First-principles data

Within optB88-vdW, WInOBr4 in C2/m, No. 12 (-4.5% biaxial strain in the (100) plane, other dimensions held) is found to have a mean density of states in a window of roughly ±0.2 eV centred on EF of 0.750 states/eV per atom.
Within r2SCAN-L, TaMo2S2Se4 in P3m1, No. 156 (remark: doubtful: it includes the strain energy of another functional's geometry) is found to have a formation energy per atom of -0.87 eV per atom.
Fe3Pt in Pm-3n, No. 223 (spins 120° order) was studied in r2SCAN, where its mean density of states in a window of roughly ±0.2 eV centred on EF equals 0.984 states/eV per atom, its maximum site-projected spin moment equals 2.997 μB and its ΔE vs. the FM-start solution equals 287.2 meV per Fe atom. Measurements on Fe3Pt (ordered fcc, Pm-3m) find an ordered moment of 2.7 μB (for Fe).
Tl2VSCl5 in I4mm, No. 107 was studied in HSE06, where its calculated direct band gap equals 2.102 eV and its direction-averaged hole mass mh (harmonic mean) equals 0.768 m_0.
CuZrF6 in P-3, No. 147 was studied in r2SCAN+D3(BJ), where its formation energy per atom equals -3.05 eV per atom.
Al2TaC2 in Immm, No. 71 (at 4.5 GPa) was studied in r2SCAN, where its mean density of states in a window of roughly ±0.2 eV centred on EF equals 0.335 states/eV per atom.
LaFe2Ga in P63/mmc, No. 194 was studied in WC, where its calculated bandgap equals 0.00 eV.
RbTaP2O8 in C2/m, No. 12 was studied in HSE06, where its calculated direct band gap equals 5.120 eV.
rhombohedral Lu6MoO12 (-3% uniaxial strain along [0001], other dimensions held) was studied in rMS-RPBEl, where its calculated bandgap equals 1.98 eV.
Within HSE06+D3(BJ), C6H3F3 in C2/c (at 6 GPa) is found to have a cell volume per atom of 8.5 Å3/atom. In experiments on C6H3F3 (C2/c) at ambient pressure, the volume is 11.65 Å³/atom (233 K, diffraction).
Within vdW-DF2, TaW2S6 in Cm, No. 8 (remark: doubtful: the average over energy may be far from the value at the Fermi level itself, and can even change the other way) is found to have a mean density of states in a window of roughly ±0.2 eV centred on EF of 0.310 states/eV per atom.
Within r2SCAN, Mg3RuPd2Pb3 in P-62m, No. 189 (on the lattice of Mg3RuPd2Sn3) is found to have a mean density of states in a window of roughly ±0.2 eV centred on EF of 0.420 states/eV per atom.